PBEsol run on WVNb in P-3m1, No. 164 finished: transverse speed of sound in a polycrystal = 2.064 km/s, elastic Debye temperature = 279.8 K
PBEsol run on La2PSe in P4/mmm, No. 123 finished: volume = 26.9 Å³ per atom
r2SCAN run on Ga2SbBi in I-42d, No. 122 finished: density of states within about 0.2 eV of the Fermi level = 0.013 states/eV per atom
MACE-MPA-0 (machine-learned potential) run on NaYSSe in Cmmm, No. 65 finished: shear modulus (Hill average) = 31.44 GPa, Young's modulus (Hill average) = 78.45 GPa, Poisson's ratio (Hill average) = 0.248, longitudinal speed of sound in a polycrystal = 4.965 km/s, transverse speed of sound in a polycrystal = 2.875 km/s, elastic Debye temperature = 327.9 K
PET-OMAD-S (machine-learned potential) run on PtRhMo2 in P4/mmm, No. 123 finished: bulk modulus = 272 GPa
HSE06+D3(BJ) run on Hg2Te2Se3S in Cm, No. 8, ε_biax = -0.75% in the (001) plane finished: computed smallest direct gap = 1.076 eV, energy relative to the unstrained cell = 1.125 meV/atom, mean in-plane stress, positive in tension = -0.974 GPa
PBEsol run on GaGeBi in R-3m finished: elastic constant C33 = 90.73 GPa, elastic constant C44 = 19.97 GPa, Poisson's ratio (Hill average) = 0.307, longitudinal speed of sound in a polycrystal = 3.325 km/s, transverse speed of sound in a polycrystal = 1.754 km/s, elastic Debye temperature = 190.7 K
LDA run on Hf2La2O5Se2 in I4/mmm, No. 139 finished: mean electron effective mass = 0.56 electron masses
HSE06 run on SnIrV in F-43m, No. 216 (remark: without LO-TO splitting) finished: highest zone-center phonon frequency = 212 cm⁻¹
LC-ωPBE run on RbK2ReO4 in I-4, +1.6% biaxial strain in the (001) plane, other dimensions held (remark: without LO-TO splitting) finished: highest zone-center phonon frequency = 901 cm⁻¹
HSE06 run on Al2CuIr in P-6m2, No. 187 finished: density of states within about 0.2 eV of the Fermi level = 0.454 states/eV per atom, mean Fermi velocity = 6.285 10⁵ m/s, shear modulus (Hill average) = 74.87 GPa, Young's modulus (Hill average) = 192.9 GPa, elastic constant C11 = 245.0 GPa, elastic constant C12 = 81.09 GPa
PBEsol run on B20 manganese silicide in P213, No. 198 finished: volume = 11.2 Å³ per atom [observed: volume = 11.82 Å³/atom (diffraction)]